{"formula": "stannous sulfide (SnS)", "sg": "Pnma", "case": "(110) facet, d_slab = 5.6 Å", "expt.": "SnS (Pnma): electron affinity 3.65 eV (single crystal, 300 K, XPS and IPES)", "xc": "HSE06@PBE", "electron affinity [eV]": 4.1}
{"formula": "silicon(IV) oxide (SiO2)", "sg": "C2", "expt.": "SiO2 (amorphous, fused silica): band gap 9.0 eV (298 K)", "xc": "PBE", "theoretical widest gap near the Fermi level [eV]": 5.638, "theoretical gap between filled and empty levels [eV]": 5.638}
{"formula": "In2Ga2Al3Sb7", "sg": "Cm", "case": "neutral In_Al (site 3 of 3), 42 atoms/cell", "xc": "r2SCAN", "theoretical widest gap near the Fermi level [eV]": 0.373, "theoretical gap between filled and empty levels [eV]": 0.373}
{"formula": "gallium mononitride (GaN)", "case": "(10-10) facet, d_slab = 11.0 Å", "expt.": "electron affinity 4.06 eV ((10-10) face, scanning tunnelling spectroscopy in vacuum)", "xc": "r2SCAN", "electron affinity [eV]": 3.9}
{"formula": "2H-gallium monoarsenide(10-10) surface", "case": "d_slab = 6.9 Å", "expt.": "GaAs (F-43m): electron affinity 4.07 eV (p-type)", "xc": "RPBE+D3", "electron affinity [eV]": 3.5}
{"formula": "Sc3Al2N5", "sg": "C2/m", "case": "(110) surface, 11.6 Å film", "xc": "PBE", "remark": "doubtful: it includes the strain energy of another functional's geometry", "surface energy [J/m2]": 2.7}
{"formula": "Bi4AsTe4Cl", "sg": "C2/m", "case": "2D form, thickness of 2 layers", "xc": "RPBE+D3", "ionization energy [eV]": 4.6}
{"formula": "Al2PAs(11-20) surface", "sg": "R3m", "case": "d_slab = 4.0 Å", "xc": "PBE", "mean distance to the nearest neighbour [Å]": 2.348, "distance between the film's outermost nuclei [Å]": 2.583, "shortest distance between two atoms [Å]": 2.302}